{"compound": "Ti3Cu4", "space_group": "I4/mmm", "system": "+1% biaxial strain in the (001) plane", "measured": "unstrained Ti3Cu4 (I4/mmm): volume = 13.86 Å³/atom (diffraction)", "method": "EAM (force field)", "volume per atom [Å3/atom]": 14.5}